First-principles data

1. Ag1 Cu3 Ge2 S4 Se2 in No. 1: LDA calculated band gap 0.3 eV
2. CuAu-ordered copper indium sulfide: PBEsol (remark: without LO-TO splitting) highest Γ-point phonon frequency 304 cm⁻¹ [expt.: CuInS2 (I-42d): highest zone-centre phonon = 328 cm⁻¹ (infrared spectroscopy)]
3. Fe2 In1 Ti1 in No. 123, ++−− spin pattern: TM DOS within ~0.4 eV of EF 0.921 states/eV per atom, highest spin moment of any atom 0.616 μ_B
4. Bi1 O3 Y1 in No. 164: HSE06 calculated direct band gap 3.405 eV [expt.: Bi1 O3 Y1 (defective fluorite-type cubic, Fm-3m): smallest direct gap = 3.6 eV (film, spectroscopic ellipsometry and optical transmission)]
5. Ce1 Sn1 in No. 194: r²SCAN DOS within ~0.2 eV of EF 4.423 states/eV per atom, average Fermi velocity 0.348 10⁵ m/s
6. C5H6N2O5 in No. 2, at a pressure of 2 GPa: evGW0@r2SCAN calculated band gap 5.1 eV
7. Cl4 Cs1 H2 K1 in No. 97: PET-MAD-S 1.6 (machine-learned potential) volume 27 Å³ per atom
8. Ba3ZnSe4 in R-3c, -0.8% uniaxial strain along [0001]: HSE06 calculated direct band gap 2.785 eV, median optical excitation energy 6.533 eV
9. Be4 S2 Se3 Zn1 in No. 119: r²SCAN enthalpy of formation -1.0 eV atom⁻¹
10. As3 Cl3 S2 Se1 in No. 1, 53% unlike-species pairs, P1 ordering: rVV10 energy relative to the R3 ordering 10.19 meV/atom
11. Ca1 Lu2 O6 Zr1 in No. 146: MACE-MPA-0+D3(BJ) (machine-learned potential) elastic stiffness c44 69.18 GPa, Poisson's ratio (Voigt–Reuss–Hill average) 0.301, isotropic aggregate VP 5.782 km s⁻¹, polycrystalline transverse sound velocity 3.087 km s⁻¹, Debye temperature from elastic wave velocities 430.4 K
12. C7H5NO5 in No. 2, (100) biaxial strain, ε = -0.8%: rVV10 direction-averaged hole mass mh (harmonic mean) 3.091 mₑ, ΔE vs. the undeformed cell 0.106 meV/atom, mean biaxial stress (tension positive) -0.186 GPa